Calculated properties

formula & symmetry & system & theory & remark & result & experimental value \\
\hline
K2Sc2As2O & I4/mmm & neutral O vacancy, 35-atom cell & HSE06 hybrid DFT & - & theoretical widest gap near the Fermi level 0.458 eV; theoretical gap between filled and empty levels 0.000 eV & - \\
brownmillerite dicalcium aluminate & - & cobalt substituting for calcium, on 1 of 8 sublattice sites & DD-r2SCANH & - & theoretical widest gap near the Fermi level 6.885 eV; theoretical gap between filled and empty levels 6.885 eV; net spin moment of the cell 3 μB; largest spin moment on one atom 2.752 μB & - \\
BaBiO3 & R3 & Se substituting for Bi (site 2 of 2), 1 in 8 & WC & doubtful & theoretical widest gap near the Fermi level 1.281 eV & - \\
orthorhombic zinc metasilicate & Pnma & neutral silicon vacancy, 40-atom simulation cell & revM11 & doubtful: the moment doesn't fit the electron count, so bands are partly filled on this k-mesh & theoretical widest gap near the Fermi level 6.254 eV; theoretical gap between filled and empty levels 0.000 eV; net spin moment of the cell 3.5 μB; largest spin moment on one atom 0.479 μB & - \\
trigonal InGeO3 & P-31m & antimony substituting for germanium, on 1 of 6 sublattice sites & PBEsol+D3 & - & theoretical widest gap near the Fermi level 0.686 eV; theoretical gap between filled and empty levels 0.000 eV & - \\
tetragonal barium molybdate & - & - & HISS & - & theoretical widest gap near the Fermi level 6.472 eV; theoretical gap between filled and empty levels 6.472 eV & optical gap = 4.47 eV (scheelite, powder, ball-milled 30 min at 850 rpm, crystallite size 27 nm, UV-Vis absorption) \\
stannite copper cadmium tin sulfide & I-42m & palladium substituting for copper, on 1 of 8 sublattice sites & HSE12s & - & theoretical widest gap near the Fermi level 0.321 eV; theoretical gap between filled and empty levels 0.000 eV & undoped Cu2CdSnS4 (I-42m): band gap = 1.41 eV \\
Ca4Mg3H14 & P31m & neutral Mg-on-Ca antisite (site 2 of 2), 63-atom cell & HSE06 hybrid DFT & - & theoretical widest gap near the Fermi level 4.153 eV; theoretical gap between filled and empty levels 4.153 eV & - \\
rhombohedral barium nitride hydride & R3m & neutral hydrogen vacancy, 28-atom simulation cell & HSE06 hybrid DFT & - & theoretical widest gap near the Fermi level 1.044 eV; theoretical gap between filled and empty levels 1.033 eV; net spin moment of the cell 1 μB; largest spin moment on one atom 0.018 μB & - \\
orthorhombic MgCd2Hg2S5 & Imm2 & neutral cadmium vacancy (site 2 of 2), 30-atom simulation cell & HSE03 & doubtful: the moment doesn't fit the electron count, so bands are partly filled on this k-mesh & theoretical widest gap near the Fermi level 1.339 eV; theoretical gap between filled and empty levels 0.000 eV; net spin moment of the cell 1 μB; largest spin moment on one atom 0.257 μB & - \\
CdHgC4N4Se4 & P1 & I substituting for Se, 1 in 8 & HSE06 hybrid DFT & - & theoretical widest gap near the Fermi level 1.549 eV; theoretical gap between filled and empty levels 0.688 eV; net spin moment of the cell 1 μB; largest spin moment on one atom 0.292 μB & - \\
Ga2Al3PAs4 & Imm2 & - & DD-r2SCANH & - & theoretical widest gap near the Fermi level 2.235 eV; theoretical gap between filled and empty levels 2.235 eV & - \\
triclinic W2SnS4Se2 & P1 & - & r2SCAN+rVV10 & - & theoretical widest gap near the Fermi level 0.492 eV; theoretical gap between filled and empty levels 0.492 eV & - \\
TlHCl2 & P21/m & In substituting for Tl, 1 in 8 & v2-sregTM & - & theoretical widest gap near the Fermi level 3.051 eV; theoretical gap between filled and empty levels 3.051 eV & - \\
cubic Cs2LiCoC6N6 & Fm-3m & neutral cesium vacancy, 32-atom simulation cell & HSE06 hybrid DFT & doubtful: the run may have ended in a false, metastable or unconverged electronic or spin state & theoretical widest gap near the Fermi level 4.882 eV; theoretical gap between filled and empty levels 0.000 eV; largest spin moment on one atom 0.462 μB & - \\
alpha-germanium selenide & Pnma & beryllium substituting for germanium, on 1 of 16 sublattice sites & HSE06 hybrid DFT & - & theoretical widest gap near the Fermi level 1.496 eV; theoretical gap between filled and empty levels 1.496 eV & undoped GeSe (Pnma): band gap = 1.2 eV (optical) \\